Simulation summary

Compound, Symmetry, System, Theory, Result, experiment
Ti2Pt2SnSi, P-4m2, -, mTASK, computed band gap 1.3 eV, -
Zr5Ta, P-62m, -, HSE06 hybrid DFT, volume 22 Å³ per atom, -
Sc2InGaN4, P2/m, "+2.4% biaxial strain in the (001) plane, other dimensions held", PET-OMAD-S+D3(BJ) (machine-learned potential), "energy relative to the unstrained cell 18.80 meV/atom; mean in-plane stress, positive in tension 10.99 GPa", -
TiAl2, P6_3/mmc, -, BEEF-vdW, volume 16 Å³ per atom, TiAl2 (Cmmm): volume 16.09 Å³/atom (diffraction)